Compound & Symmetry & System & Functional & Remark & Result & observed \\
\hline
InSe & Pnnm, #58 & - & HSE06 & - & calculated VBM–CBM gap 1.60 eV & InSe (γ): band gap = 1.25 eV (direct, bulk) \\
BaO$_2$ & Cmcm, #63 & - & r²SCAN & without LO-TO splitting & highest-frequency Γ mode without LO–TO splitting 887 cm⁻¹ & BaO2 (I4/mmm): highest zone-centre phonon = 843 cm⁻¹ (powder, Raman) \\
ScLaGe$_2$ & Amm2, #38 & - & r²SCAN & - & electron-phonon mass enhancement parameter λ 0.666; electron mean free path at 300 K 2.981 nm & - \\
TaVGe & Fmmm & - & PET-MAD-S 1.6 (machine-learned potential) & - & mean atomic volume 15.3 Å^3/atom & - \\
LiNbRhGa & F-43m & - & PET-OMat-S (machine-learned potential) & - & mean atomic volume 14.5 Å^3/atom & - \\
ordered ZnS$_{0.2}$Se$_{0.8}$ & R3m, #160 & +2.4% biaxial strain in the (11-20) plane, other dimensions held & PBEsol & without LO-TO splitting & highest-frequency Γ mode without LO–TO splitting 294 cm⁻¹ & - \\
scheelite VLuO$_4$ & - & -1.2% biaxial strain in the (110) plane & r²SCAN & - & length of lattice vector c 10.86 Å; volumetric mass density 7.183 g/cc; average nearest-neighbour interatomic distance 1.815 Å; shortest V nearest-neighbour distance 1.716 Å; longest V bond length in the first coordination shell 1.729 Å; out-of-plane strain normal to (110) 1.169 % & unstrained VLuO4 (zircon type, I41/amd): density = 6.23 g/cm³ \\
ZnZr$_2$ScN & P4/mmm, #123 & - & LDA & - & mean atomic volume 16.3 Å^3/atom & - \\
Zn$_4$HgSTe$_4$ & R3m, #160 & - & LDA & doubtful: it includes the strain energy of another functional's geometry & ΔE$_f$ -0.36 eV atom⁻¹ & - \\
Y$_2$LaNO$_2$ & P$\bar{3}$m1, #164 & - & HSE06 & - & density of states N(E) averaged over approximately E$_F$ ± 0.2 eV 0.119 states/eV per atom & - \\
ZnAu$_2$Pd & I$\bar{4}$m2, #119 & - & MACE-MPA-0 (machine-learned potential) & - & elastic constant C$_{44}$ 38.35 GPa; Hill-averaged Poisson ratio 0.437 & - \\
Pt$_2$Ge$_3$SeTe$_4$ & Imm2, #44 & - & PBEsol & - & density of states N(E) averaged over approximately E$_F$ ± 0.2 eV 0.426 states/eV per atom; G$_H$ 33.24 GPa; E$_{Hill}$ 87.77 GPa; Hill-averaged Poisson ratio 0.320; longitudinal sound speed in the polycrystalline material 3.754 km/s; polycrystalline transverse sound velocity 1.930 km/s & - \\
BiSAt & P21/m & - & rVV10 & - & mean atomic volume 36.6 Å^3/atom & - \\
Ti$_5$TaC$_4$Si$_2$ & P3m1, #156 & - & r²SCAN & - & electron-phonon resistivity at 300 K 30.0 uOhm cm & - \\
Sb$_2$S$_2$Se & R$\bar{3}$m, #166 & -1.5% biaxial strain in the (0001) plane & rVV10 & - & mean atomic volume 25.8 Å^3/atom & - \\
NaK$_3$N$_4$Cl$_2$ & Cm, #8 & - & r²SCAN & - & volumetric mass density 2.041 g/cc; average nearest-neighbour interatomic distance 2.105 Å; cell parameter a 14.57 Å; length of lattice vector b 4.101 Å; length of lattice vector c 7.310 Å; interaxial angle β in the conventional cell 95.36 degrees & - \\
Ti$_2$HfSe$_6$ & P$\bar{3}$1m, #162 & - & r²SCAN & doubtful: it includes the strain energy of another functional's geometry & ΔE$_f$ -1.37 eV atom⁻¹ & - \\
In3AlSbAs3 & Cm & - & PBEsol & - & ΔE$_f$ -0.20 eV atom⁻¹ & - \\
Hg3HfTi2N6 & C2/m & - & mBEEF & - & ΔE$_f$ -0.58 eV atom⁻¹ & - \\
C$_4$BiSbO$_6$ & Cm, #8 & - & rVV10 & - & bulk elastic modulus 44 GPa & - \\
LiO & P$\bar{6}$m2, #187 & at 8 GPa & PET-OMAD-S (machine-learned potential) & - & orientation-averaged phonon thermal conductivity at 300 K 10.30 W/m·K; κ$_{lat}$ ⊥ c at 300 K 8.802 W/m·K; c-axis phonon thermal conductivity κ$_{ph}$ at T = 300 K 13.30 W/m·K; isotopically pure lattice thermal conductivity κ$_{pure}$ at 300 K, averaged over x, y and z 10.38 W/m·K & - \\
ordered AlP$_{0.5}$Sb$_{0.5}$ & R3m, #160 & +2.25% uniaxial strain along [0001] & optB88-vdW & - & strain energy E$_s$ 4.546 meV/atom; applied uniaxial stress (σ > 0 for tension) 2.581 GPa & - \\
hcp Ru & - & +3% uniaxial strain along [0001], other dimensions held & PBEsol & doubtful & strain energy E$_s$ 23.93 meV/atom & - \\
Zn$_3$HgCdS$_5$ & R3m, #160 & - & HSE06 & - & min. optical phonon freq. at Γ (imag. as negative) 28.18 cm⁻¹ & - \\
Mg2GeO4 & I-42d & - & r²SCAN+D3(BJ)-ATM & - & static relative permittivity 8.9 & - \\
Sr$_3$GeO$_5$ & P$\bar{4}$3m, #215 & - & PBEsol & - & ΔE$_f$ -2.57 eV atom⁻¹ & - \\
LaBrI$_2$ & P2$_1$/m, #11 & - & HSE06 & - & calculated VBM–CBM gap 3.44 eV & - \\
Lu$_2$Se$_3$ & R$\bar{3}$c, #167 & - & HSE06 & - & mean atomic volume 27.4 Å^3/atom & - \\
PdTi & P4/nmm, #129 & - & r²SCAN & doubtful: the average over energy may be far from the value at the Fermi level itself, and can even change the other way & density of states N(E) averaged over approximately E$_F$ ± 0.2 eV 0.966 states/eV per atom & - \\
AuAg$_2$MnS$_4$ & I$\bar{4}$2m, #121 & -0.5% biaxial strain in the (001) plane & r²SCAN & - & mean atomic volume 21.6 Å^3/atom & - \\
Mg4BeCdTe6 & Cm & - & r²SCAN & - & mean high-frequency relative permittivity 5.612; orientationally averaged refractive index in the long-wavelength limit 2.369 & - \\
AlPd$_2$Nb & P4/mmm, #123 & - & r²SCAN & - & mean atomic volume 15.1 Å^3/atom & - \\